First-principles data

Crystal & Space group & Case & Method & Remark & Result & measured \\
\hline
BiSbSTe2 & R3m & sheet, 1 layer & PBE+D3(BJ) & - & conduction-band effective mass 0.10 m₀ & - \\
ScAgSn & P-62m & - & SevenNet-0 (machine-learned potential) & - & mean atomic volume 22 Å³ per atom & volume = 20.94 Å³/atom (293 K, diffraction) \\
Cd3F2Br2Cl2 & Fmmm & - & DFT-PBE & - & mean atomic volume 30 Å³ per atom & - \\
Bi2Te3-type indium(III) telluride & - & nanosheet, 2 layers & DFT-PBE & - & calculated energy gap 0.0 eV & bulk In2Te3 (F-43m): band gap = 1.0 eV (298 K) \\
GaHf2Si (1 0 0) & Pmn21 & 3.7 Å film & PET-OMat-S (machine-learned potential) & - & surface formation energy 1.9 J m⁻² & - \\
niobium phosphide (NbP) & I41md & (1 1 0) facet, 8.2 Å film & PET-OMat-S (machine-learned potential) & - & surface formation energy 2.1 J m⁻² & - \\
Ti2NbN3 & I4/mmm & (001) surface, 6.4 Å film & r²SCAN+rVV10 & - & density of electronic states g(E) within roughly 0.2 eV on either side of the Fermi level 0.331 states/eV per atom & - \\
SnPtTe4 & P2/m & neutral Pt-on-Sn antisite, 24-atom cell, from the pure elements & SevenNet-l3i5 (machine-learned potential) & doubtful: it includes the strain energy of another functional's geometry & defect formation enthalpy ΔH_f -1.0 eV & - \\
C49 TiSi2 & Cmcm & (001) surface, 5.3 Å film & DFT-PBEsol & - & workfunction 4.5 eV & TiSi2 (Fddd): work function = 3.95 eV \\
Al5Ga (1 0 0) & C2/m & 12.1 Å film & DFT-PBEsol & - & workfunction 4.2 eV & - \\
CrLi2F6 (1 0 0) & P42/mnm & 9.1 Å film & DFT-PBEsol & - & workfunction 7.8 eV & - \\
ordered CdSe0.5Te0.5 (11-20) & P3m1 & 6.6 Å film & DFT (LDA) & - & surface formation energy 0.4 J m⁻² & - \\
ordered Hf0.5Ti0.5O2 (1 0 0) & I-4m2 & 7.8 Å film & DFT (LDA) & - & calculated direct band gap 3.312 eV & - \\
CsTlClI & P4mm & (110) surface, 3.4 Å film & WC & - & calculated energy gap 2.9 eV & - \\
copper(I) iodide (CuI) & P4/nmm & nanosheet, 5 layers & DFT (LDA) & - & conduction-band effective mass 0.21 m₀ & - \\
Ga2NP (11-20) & P3m1 & 7.1 Å film & PW91 & doubtful: it includes the strain energy of another functional's geometry & surface formation energy 0.5 J m⁻² & - \\
LuNaO2 (0 0 1) & I41/amd & 7.5 Å film & PBE0@PBE & - & calculated direct band gap 5.123 eV & - \\
ordered In0.5Ga0.25Al0.25As & R3m & neutral arsenic on the indium site (site 1 of 2), 32-atom cell, from the pure elements & DFT (r2SCAN) & doubtful & defect formation enthalpy ΔH_f 2.0 eV & - \\
Ge2Si4C & Cm & gallium atom occupying a germanium lattice site (next to 2 Ge and 2 Si), 25% Ga & PBE+D3 & - & density of electronic states g(E) within roughly 0.4 eV on either side of the Fermi level 0.114 states/eV per atom & - \\
Al3Ga3As2P4 & Cm & - & DFT-PBEsol & - & D_calc 3.699 g/cm³; mean nearest-neighbour distance 2.375 Å; unit cell dimension a 17.01 Å; b 3.909 Å; c lattice constant 7.821 Å; angle β between the conventional lattice vectors a and c 103.3 degrees & - \\
ordered Hf0.25Ti0.75O2 & Cmmm & niobium atom occupying a titanium lattice site (site 1 of 2), 1 in 6 & DFT-PBE & - & substitutional energy 1.2 eV & - \\
zirconium ruthenium phosphide (ZrRuP) & P31m & neutral ruthenium on the phosphorus site (next to 6 Ru and 3 Zr), 27-atom cell & DFT-PBE & - & density of electronic states g(E) within roughly 0.4 eV on either side of the Fermi level 0.510 states/eV per atom & - \\
Ti4NbZr3Si8 & Pmm2 & - & DFT-PBE & - & unit cell dimension a 3.739 Å; b 7.640 Å; c lattice constant 9.010 Å; D_calc 5.050 g/cm³; mean nearest-neighbour distance 2.644 Å; mean interatomic distance between zirconium and its 12 nearest neighbouring atoms 2.901 Å & - \\
InSe & R3m & sheet, 1 layer & PBEsol+D3 & - & E_vac − E_CBM 4.4 eV & InSe (layered, R3m): electron affinity = 4.45 eV (few layers) \\